[GGA-PBEsol] TaPd3 (Pmmn): volume = 15.0 Å³ per atom [measured: TaPd3 (I4/mmm): volume = 15.01 Å³/atom (diffraction)]